How well do first-principles methods describe Rb2Sb4O11 (C2/m)?

Volume: measured: 15.59 Å³/atom (120 K, diffraction) | calculated: r2SCAN 15.82 Å³/atom; HSE06 15.81 Å³/atom